## Hf2S (P63/mmc, #194), Zr replacing Hf, 1 in every 16 substituted
DFT-PBEsol results
remark: doubtful: it includes the strain energy of another functional's geometry
ΔE_sub: -0.2 eV

## B3N2As (100) (C2/m, #12), 16.2-Å-thick slab
DFT (LDA) results
density of electronic states g(E) within roughly 0.2 eV on either side of the Fermi level: 0.133 states/eV per atom

## As2S3, freestanding sheet
DFT-HSE06 results
theoretical energy gap: 3.3 eV

## PtIrSi2 (010) (Pmc21, #26), 6.0-Å-thick slab
DFT (LDA) results
remark: doubtful: it includes the strain energy of another functional's geometry
surface energy: 2.6 J m⁻²

## ZnCd2Te3 (11-20) (P3m1, #156), 4.6-Å-thick slab
DFT-PBE results
electron affinity (EA): 3.4 eV

## wurtzite Si0.5Ge0.5 (P63mc, #186), In replacing Si, 1 in every 18 substituted
DFT (LDA) results
remark: doubtful: it includes the strain energy of another functional's geometry
ΔE_sub: 0.7 eV

## VCl3, freestanding sheet
DFT-r2SCAN results
total magnetic moment per atom: 0.5 μB per atom

## Ag2CuSn (P21/m), (010) surface, 9.1 Å film
DFT-PBEsol results
average nearest-neighbor distance: 2.716 Å
separation of the film's two opposite outermost atomic planes: 7.094 Å
separation of the closest pair of atoms: 2.639 Å

## LaH2F (P6/mmm), neutral La vacancy, 32-atom cell
DFT-PBE results
remark: doubtful
net μ_spin per cell: 0.333 Bohr magnetons
maximum spin magnetic moment on a single atom: 0.044 Bohr magnetons

## orthorhombic V2O5 (010) (Pmmn, #59), 5.8-Å-thick slab
DFT (LDA) results
IP: 6.6 eV

## Hf2S2SeTe (Pm), sheet, 2 layers
r²SCAN+D3(BJ) results
IP: 5.2 eV

## VLaLiO4 (100) (P4/nmm, #129), 5.7-Å-thick slab
DFT-PBE results
total magnetic moment per atom: 0.1 μB per atom

## orthorhombic NiGe (001) (Pnma, #62), 8.6-Å-thick slab
RPBE results
work function Φ: 4.2 eV

## ordered In0.5Al0.5Sb (R3m, #160), neutral interstitial In, relative to the pure elements, supercell of 28 atoms
DFT-PBEsol results
remark: doubtful
formation energy: 1.5 eV

## ScBiSTe2 (R3m, #160), freestanding sheet, layer count 1
PET-OMat-S+D3(BJ) (machine-learned potential) results
cleavage energy Ecl: 0.6 J m⁻²

## Sc2InN3 (P-3m1), (10-10) surface, 8.4 Å film
DFT-PBEsol results
average nearest-neighbor distance: 2.079 Å
separation of the film's two opposite outermost atomic planes: 7.241 Å
separation of the closest pair of atoms: 1.987 Å

## GdYAl2O6 (R32)
MACE-MPA-0 (machine-learned potential) results
incompressibility: 193 GPa

## NbLaO4 (P2/c, #13)
MACE-MPA-0 (machine-learned potential) results
volume per atom: 14 Å³ per atom
observed: NbLaO4 (C2/c): volume 13.85 Å³/atom (diffraction)

## GaInSeTe, freestanding sheet
DFT-PBEsol results
lattice parameter along the a axis: 4.014 Å
vertical height h between the lowest and highest atoms: 5.192 Å

## Ta4NbN5 (Amm2), O substituting for N (site 4 of 5), 10% O
DFT-PBE results
remark: doubtful
density of electronic states g(E) within roughly 0.4 eV on either side of the Fermi level: 0.147 states/eV per atom

## Sc2Ge2S5 (P-3m1, #164), freestanding sheet, thickness of 2 layers
DFT (LDA) results
theoretical minimum direct band gap: 0.916 eV

## Al4GaAs4Sb (R3m, #160), neutral interstitial Ga, relative to the pure elements, supercell of 40 atoms
PET-MAD-S 1.6 (machine-learned potential) results
formation energy: 1.9 eV

## 2H-WS2 (P63/mmc), Sb substituting for S, under +2.4% of biaxial strain in the (0001) plane, 1 in 16
r²SCAN+rVV10 results
remark: doubtful: it includes the strain energy of another functional's geometry
ΔE_sub: 2.9 eV

## Ga2NAs (P3m1, #156), neutral interstitial As, relative to the pure elements, supercell of 32 atoms
DFT-PBEsol results
remark: doubtful: it includes the strain energy of another functional's geometry
formation energy: 2.2 eV

## SnHgPt (110) (F-43m, #216), 11.3-Å-thick slab
DFT-PBEsol results
average nearest-neighbor distance: 2.747 Å
separation of the film's two opposite outermost atomic planes: 9.360 Å
separation of the closest pair of atoms: 2.703 Å

## AlBNP (P3m1), neutral H interstitial, 36-atom cell
DFT (LDA) results
remark: doubtful: the moment doesn't fit the electron count, so bands are partly filled on this k-mesh
net μ_spin per cell: 0.514 Bohr magnetons
maximum spin magnetic moment on a single atom: 0.019 Bohr magnetons

## FeLiAs (100) (P4/nmm, #129), 5.6-Å-thick slab
DFT (LDA) results
remark: doubtful
density of electronic states g(E) within roughly 0.2 eV on either side of the Fermi level: 1.073 states/eV per atom

## Y2O3 (P6/mmm, #191), neutral vacant Y site, 30-atom host supercell
DFT-PBEsol results
net μ_spin per cell: 2.986 Bohr magnetons
maximum spin magnetic moment on a single atom: 0.167 Bohr magnetons

## Si7C (P-43m, #215), neutral C antisite on the Si site (next to 1 C), 32-atom host supercell
optB88-vdW results
density of electronic states g(E) within roughly 0.4 eV on either side of the Fermi level: 0.071 states/eV per atom

## Sn (P63/mmc, #194), substitutional P atom (site 1 of 2), dopant: P, 12.5%
DFT-r2SCAN results
remark: doubtful
density of electronic states g(E) within roughly 0.4 eV on either side of the Fermi level: 0.191 states/eV per atom

## Ni2In3 (P-3m1), (0001) surface, 10.6 Å film
WC results
density of electronic states g(E) within roughly 0.2 eV on either side of the Fermi level: 0.468 states/eV per atom

## Pb2SO, freestanding sheet
DFT-HSE06 results
IP: 4.7 eV